Calculated properties

* tetragonal Pb2BiTaO6 (lead bismuth tantalum oxide) (space group P4/mmm): r2SCAN+rVV10 volume 15.1 Å³ per atom
* rhombohedral ScInO3 (scandium indium oxide) (space group R3c): PBEsol volume 12.1 Å³ per atom
* blue gold (AuIn2), (001) in-plane biaxial strain of -0.5%: PBEsol+D3(BJ) volume 22.3 Å³ per atom; vs measured: unstrained AuIn2 (Fm-3m): volume = 22.91 Å³/atom (diffraction)
* Hf4ZrN5 (space group R-3m): AM05 volume 11.5 Å³ per atom
* auricupride (AuCu3), (001) in-plane biaxial strain of +1.6%: r2SCAN volume 13.2 Å³ per atom; vs measured: unstrained AuCu3 (Pm-3m): volume = 13.08 Å³/atom (diffraction)
* K2OsBr6 (space group Fm-3m), +2% uniaxial strain along [001]: PBEsol volume 29.7 Å³ per atom; vs measured: unstrained K2OsBr6 (Fm-3m): volume = 30.35 Å³/atom (diffraction)
* Nb2CSn MAX phase (space group P6_3/mmc): SCAN volume 15.7 Å³ per atom
* TiGeSi (space group F222), -3% uniaxial strain along [001]: PET-OMat-S (machine-learned potential) volume 14.9 Å³ per atom
* monoclinic ordered Hf0.5Zr0.25Ti0.25O2 (space group Pm): PBEsol volume 11.0 Å³ per atom
* tetragonal Hf-Al compound HfAl (space group P4/mmm): MACE-MPA-0 (machine-learned potential) volume 18.6 Å³ per atom
* orthorhombic NbV2Si6 (niobium vanadium silicide) (space group C222): PBEsol volume 13.2 Å³ per atom
* orthorhombic ordered Cs0.75Rb0.25Cl (space group Cmmm), -1% [010] uniaxial strain: PBE volume 35.4 Å³ per atom